{"formula": "CuPd4Sr2Si3", "sg": "P-4m2", "xc": "DFT (r2SCAN)", "a-axis length [Å]": 4.309, "lattice parameter c [Å]": 9.952}
{"formula": "Hf3C2", "sg": "R-3m", "case": "(11-20) surface, 4.9 Å film", "xc": "hybrid DFT (HSE06)", "DOS near E_F (about ±0.2 eV) [states/eV per atom]": 0.414}
{"formula": "SnTiS3Se", "case": "two-dimensional crystal", "xc": "DFT (LDA)", "remark": "doubtful", "conduction band minimum below the vacuum level [eV]": 5.75}
{"formula": "CdI2-type SiS2", "sg": "P-3m1", "case": "vanadium incorporated on the silicon sublattice, 1 out of 9", "xc": "HSE06+D3(BJ)", "remark": "doubtful: it includes the strain energy of another functional's geometry", "substitutional energy [eV]": -0.24}
{"formula": "galena (PbS)", "sg": "Fm-3m", "xc": "PET-OMat-S (machine-learned potential)", "V/N [A^3/atom]": 27.0, "observed": "volume 25.98 Å³/atom (200 K, diffraction)"}
{"formula": "TlVF2", "sg": "R-3m", "case": "(11-20) surface plane, 8.2 Å thick", "xc": "hybrid DFT (HSE06)", "remark": "doubtful", "WF [eV]": 2.76}
{"formula": "Cu2HfAs2", "sg": "P-3m1", "case": "neutral Li interstitial, 30-atom cell, from the pure elements", "xc": "TM", "remark": "doubtful: it includes the strain energy of another functional's geometry", "ΔE_f [eV]": -0.63}
{"formula": "K2S2O5", "sg": "P21/m", "case": "neutral vacancy on the sulfur sublattice (V_S) (next to 2 O), 36-site supercell, all Δμ = 0 relative to the elemental phases", "xc": "hybrid DFT (HSE06)", "remark": "doubtful: it includes the strain energy of another functional's geometry", "ΔE_f [eV]": 3.03}
{"formula": "CuRh5", "sg": "C2/m", "case": "(1 1 0) surface plane, 10.2 Å thick", "xc": "vdW-DF3-opt2", "DOS near E_F (about ±0.2 eV) [states/eV per atom]": 1.738}
{"formula": "FeTi2O5", "sg": "Cmcm", "case": "neutral O vacancy (next to 2 Fe and 2 Ti), 48-atom cell", "xc": "DFT (r2SCAN)", "mean outward displacement of first-shell atoms from the defect site [Å]": 0.006, "maximum host-atom displacement [Å]": 0.176}
{"formula": "Ni5PtSe8", "sg": "I-4m2", "xc": "SG4", "DOS near E_F (about ±0.4 eV) [states/eV per atom]": 0.593}
{"formula": "Ir2Sc4Si", "sg": "R-3m", "case": "(11-20) surface plane, 11.3 Å thick", "xc": "DFT (r2SCAN)", "DOS near E_F (about ±0.2 eV) [states/eV per atom]": 0.596}
{"formula": "Cu4Co7Ru3", "sg": "P3m1", "case": "palladium incorporated on the copper sublattice (Pd_Cu) (next to 3 Co, 6 Cu and 3 Ru), x_Pd = 25%", "xc": "AM05", "DOS near E_F (about ±0.4 eV) [states/eV per atom]": 0.997, "spin polarization around the Fermi energy [%]": -30.18, "net μ_spin per cell [μ_B]": 10.71, "maximum site-projected spin moment [μ_B]": 1.714}
{"formula": "Na3AsS4", "sg": "Pmn21", "xc": "hybrid DFT (HSE06)", "a-axis length [Å]": 8.589, "unit-cell edge length b [Å]": 7.408, "lattice parameter c [Å]": 6.841, "density [g/cm3]": 2.076, "mean nearest-neighbour (NN) spacing [Å]": 2.372, "average distance d_avg from As to the 4 nearest atoms [Å]": 2.163}
{"formula": "Cu4PtNiCo", "sg": "C2/c", "xc": "EAM (force field)", "incompressibility [GPa]": 165}
{"formula": "Mg5CaSe6", "sg": "P31m", "xc": "DFT (r2SCAN)", "electron band mass [m_0]": 0.23}